Computed values

## Au3AgSn4 (R3), +1% biaxial strain in the (0001) plane
GGA-PBE results
relative change in the (0001) interplanar spacing: -1.563 %

## Y2TaPO8 (Cm)
DFT-LDA results
remark: doubtful: it includes the strain energy of another functional's geometry
E_f: -3.33 eV per atom

## CrTi2N3 (P-3m1)
GGA-PBE results
cell volume per atom: 9.3 Å^3/atom

## Zr3Sn3N8 (R-3m)
SevenNet-0 (machine-learned potential) results
C44: 62.51 GPa

## Mn2NiCdSb2 (R3m), -3% biaxial strain in the (10-10) plane, other dimensions held
GGA-PBEsol results
near-Fermi-level density of states (DOS, window half-width ≈ 0.2 eV): 0.550 states/eV per atom
spin polarization near the Fermi level: -18.61 %
maximum atom-resolved spin moment: 3.707 Bohr magnetons
average in-plane stress (tensile positive): -4.918 GPa

## WMo3S8 (P-6m2), +1% biaxial strain in the (0001) plane
GFN1-xTB (tight binding) results
remark: doubtful: it relaxed to a cell whose proportions differ from the given one's by over 8%
computed energy gap: 0.49 eV

## In (P6/mmm)
PBEsol+D3(BJ) results
near-Fermi-level density of states (DOS, window half-width ≈ 0.2 eV): 0.547 states/eV per atom
mean magnitude of the group velocity on the Fermi surface: 13.45 10⁵ m/s

## dyscrasite (Ag3Sb) (Pmm2)
PET-OMAD-S (machine-learned potential) results
E_f: 0.08 eV per atom
experimental value: formation enthalpy -0.001347 eV/atom (powder, EMF)

## TaNbW2S8 (P1)
PBE+D3(BJ) results
remark: doubtful: it relaxed to a cell whose proportions differ from the given one's by over 8%
cell volume per atom: 18.1 Å^3/atom

## InGa2BP4 (P3m1), P3m1 order with 20% unlike pairs
PET-MAD-S 1.6 (machine-learned potential) results
cell volume per atom: 19.3 Å^3/atom

## Al4B3P7 (Cm)
DFT-LDA results
remark: doubtful
hole effective mass (harmonic mean over directions): 0.453 m_e

## PbSe, sheet, +4.8% biaxial strain in its plane
PET-OMAD-S (machine-learned potential) results
remark: without LO-TO splitting
ω_max(Γ): 178 1/cm

## Hf2Pt2Se3S5, atomically thin sheet, +1.5% biaxial strain in its plane
HSE06@PBE results
computed energy gap: 1.75 eV

## AsSb (P4/mmm)
PET-OMat-S (machine-learned potential) results
E_f: 0.17 eV per atom

## InAl3Sb4 (Amm2)
GGA-PBE results
a-axis lattice constant: 4.476 angstrom
b lattice parameter: 8.958 angstrom
cell length c: 12.64 angstrom
ρ_calc: 4.475 g/cc
average nearest-neighbor distance: 2.715 angstrom
minimum distance from Sb to its nearest neighbors: 2.681 angstrom

## Ti3VO8 (C2/m), -1.5% uniaxial strain along [010]
SevenNet-0 (machine-learned potential) results
strain energy: 1.891 meV per atom
uniaxial tensile stress (negative in compression): -3.904 GPa